Computed values

HSE03 predicts that C (space group Fd-3m, #227) has a calculated maximum bandgap in the neighbourhood of the Fermi energy of 5.061 eV and a calculated energy gap between occupied and unoccupied states of 5.061 eV. As measured, C (Fd-3m) has a band gap of 5.5 eV (diamond, bulk).

GGA-PBEsol predicts that a Sb substitutional on Ti (Sb_Ti) in Ba2O6TiZr (space group Fm-3m, #225) (1/4 substitution) (remark: doubtful) has a calculated maximum bandgap in the neighbourhood of the Fermi energy of 2.635 eV. In experiments on undoped Ba2O6TiZr (alloy, Pm-3m), the band gap is 3.3 eV (diffuse reflectance).

HSE predicts that Cs2NiP2S6 (space group P2_1/c, #14) has a calculated maximum bandgap in the neighbourhood of the Fermi energy of 2.996 eV, a calculated energy gap between occupied and unoccupied states of 2.996 eV and a largest atomic spin magnetic moment of 1.585 μ_B.

r²SCAN predicts that an Ag substitutional on Sn (Ag_Sn) in O4Sn2Ti (space group P4_2/mbc, #135) (1/8 substitution) has a calculated maximum bandgap in the neighbourhood of the Fermi energy of 1.138 eV and a calculated energy gap between occupied and unoccupied states of 0.000 eV. Experimentally, undoped O4Sn2Ti (P42/mbc) has a band gap of 1.5 eV (powder, surface photovoltage spectroscopy).

HSE gives Y2ScN3 (space group Cmc21) a calculated maximum bandgap in the neighbourhood of the Fermi energy of 1.896 eV and a calculated energy gap between occupied and unoccupied states of 1.896 eV.

PBEsol+SOC predicts that a neutral Ce self-interstitial (Ce_i) in ceria (CeO2) (24 atoms/cell) (remark: doubtful: the moment doesn't fit the electron count, so bands are partly filled on this k-mesh) has a calculated maximum bandgap in the neighbourhood of the Fermi energy of 2.054 eV and a calculated energy gap between occupied and unoccupied states of 0.000 eV. As measured, undoped CeO2 (fluorite, Fm-3m) has a band gap of 3.2 eV (single crystal, UV-visible absorption).

N12-SX predicts that a neutral missing S atom (V_S) (site 2 of 4) in a sheet of PS4Sc (36 atoms/cell) has a calculated maximum bandgap in the neighbourhood of the Fermi energy of 2.468 eV and a calculated energy gap between occupied and unoccupied states of 2.468 eV.

GGA-PBEsol predicts that zinc-blende BePo has a calculated maximum bandgap in the neighbourhood of the Fermi energy of 1.467 eV and a calculated energy gap between occupied and unoccupied states of 1.467 eV.

HSE gives SrSb2Se4 (space group Fdd2) a calculated maximum bandgap in the neighbourhood of the Fermi energy of 1.830 eV and a calculated energy gap between occupied and unoccupied states of 1.830 eV.

r²SCAN+rVV10 predicts that a neutral Fe interstitial in BaFeS2O8 (space group P-3) (36-atom cell) (remark: doubtful) has a calculated maximum bandgap in the neighbourhood of the Fermi energy of 0.746 eV.

HSE predicts that N substituting for O (site 1 of 5) in NaBaScSi2O7 (space group P21/m) (1 in 14) has a calculated maximum bandgap in the neighbourhood of the Fermi energy of 3.119 eV, a calculated energy gap between occupied and unoccupied states of 3.061 eV, a total magnetization of the cell of 1 μ_B and a largest atomic spin magnetic moment of 0.605 μ_B.

LDA gives a neutral missing Sc atom (V_Sc) (site 1 of 2) in AlInN6Sc4 (space group P2/m, #10) (24 atoms/cell) a calculated maximum bandgap in the neighbourhood of the Fermi energy of 1.213 eV and a calculated energy gap between occupied and unoccupied states of 0.000 eV.